DFT results

- NaYO2 in No. 194: BLYP average volume per atom 15 Å3/atom; vs observed: NaYO2 (C2/c): volume 13.62 Å³/atom (diffraction)
- HfSnS4 in No. 156: rev-vdW-DF2 average volume per atom 23 Å3/atom
- SnGe2C in No. 160: DFT (PBEsol) average volume per atom 19 Å3/atom
- HfTaSi in No. 46: r²SCAN+SOC average volume per atom 17 Å3/atom
- B2 VRu in No. 221, (111) plane strained biaxially by -3%: r2SCAN meta-GGA average volume per atom 13 Å3/atom; vs observed: unstrained VRu (Pm-3m): volume 13.50 Å³/atom (diffraction)
- WTi5C3N3 in No. 99: r²SCAN+SOC average volume per atom 10 Å3/atom
- AgCuCdSnSe3S in No. 1: PET-OMat-S (machine-learned potential) average volume per atom 26 Å3/atom
- Zn2ZrO4 in Imma: r2SCAN meta-GGA average volume per atom 12 Å3/atom
- scheelite-type ScVO4 in No. 88: PBEsol+U average volume per atom 10 Å3/atom; vs observed: ScVO4 (I41/amd): volume 11.79 Å³/atom (296 K, diffraction)
- Ga2AlP2Sb in No. 44: DFT (PBEsol) average volume per atom 23 Å3/atom
- Pt3Al in Pm-3m, -2.4% biaxial strain in the (001) plane: OFR2 average volume per atom 14 Å3/atom
- Au2AgPd3In2 in No. 21: HSE06 hybrid DFT average volume per atom 17 Å3/atom
- Sr4HfPbO8 in P2/m: HSE06 hybrid DFT average volume per atom 15 Å3/atom
- TaGa2Al in I-4m2: SevenNet-l3i5 (machine-learned potential) average volume per atom 16 Å3/atom
- Pb2SnS2Te in P-3m1, -1.2% uniaxial strain along [0001]: WC average volume per atom 27 Å3/atom
- AlB2-type HfB2: OFR2 average volume per atom 10 Å3/atom; vs observed: volume 9.90 Å³/atom (diffraction)